Simulation summary

Compound & Space group & System & Theory & Remark & Result & experimental value \\
\hline
CaMoN$_3$ & C2/m & - & r²SCAN & - & bulk modulus 113 GPa & - \\
Zr2IrPd5 & P4/mmm & (112) surface & r²SCAN & - & work function 4.75 eV & - \\
PdCuC & Cmcm & - & r²SCAN & - & formation energy 0.01 eV per atom & - \\
AlNO$_4$ & P$\bar{1}$ & - & r²SCAN+rVV10 & - & net magnetic moment 0.00 μB per atom & - \\
Ge4Te & Cmcm & - & r²SCAN+rVV10 & - & formation energy 0.01 eV per atom & - \\
NiMnO3 & R3c & - & r²SCAN+U & - & formation energy -1.58 eV per atom & - \\
Cu$_2$MoO$_6$ & P4$_2$/mnm & - & r²SCAN & - & density 5.80 g/cm³; energy above competing phases 132 meV/atom; cohesive energy 4.53 eV/atom & - \\
Mg$_3$Sb$_2$ & P4$_2$/nmc & (112) slab & r²SCAN & - & surface energy 0.49 J/m² & - \\
ScTi$_4$P$_5$ & P6$_3$/mmc & - & r²SCAN+rVV10 & - & formation energy -1.37 eV per atom & - \\
GeS$_2$ & I4$_1$/a & - & HSE & - & volume 63.5 Å³ per atom & GeS2 (I-42d): volume 22.88 Å³/atom (diffraction) \\
Na$_2$TiO$_3$ & Pca2$_1$ & - & r²SCAN & - & density 2.53 g/cm³ & Na2TiO3 (phase not stated): density 3.19 g/cm³ \\
Nb$_3$VN$_4$ & P6$_3$/mmc & - & r²SCAN & - & density 7.64 g/cm³; cohesive energy 6.69 eV/atom; states at Fermi level 0.073 per eV per atom & - \\
MnFe6H & I4/mmm & - & r²SCAN & - & largest atomic moment 3.04 μB; magnetisation 2.57 T; size of the spin polarisation at Fermi level 62 %; lead of parallel spins over the best other order 7 meV per magnetic atom & - \\
FeN & P6$_3$mc & (0001) slab & r²SCAN & may be polar & surface energy 1.70 J/m² & - \\
freboldite (CoSe) & - & - & r²SCAN & - & formation energy -0.22 eV per atom & formation enthalpy -14.6 kcal/mol, or -0.317 eV/atom (298 K) \\
GeWTe$_3$ & P2/m & - & r²SCAN+rVV10 & - & density 7.37 g/cm³; cohesive energy 3.91 eV/atom; states at Fermi level 0.163 per eV per atom & - \\